First-principles data

Cu2MnIn (Fm-3m) by revPBE => unit-cell parameter a 6.265 Å; vs measured: a = 6.186 Å (L2_1 (Heusler))
nickel orthotellurate (No. 146) by PBE => calculated lowest direct bandgap 0.51 eV; vs measured: band gap = 2.6 eV (single crystal, optical transmittance)
orthorhombic vanadium pentoxide (No. 59) by revPBE (remark: it relaxed far from the starting structure) => mean atomic volume 19.8 Å3/atom; vs measured: volume = 12.65 Å³/atom (diffraction)
lithium trivanadate (No. 11) by PBE+D3 (remark: without LO-TO splitting) => maximum zone-center phonon frequency (no LO-TO splitting) 1034 cm⁻¹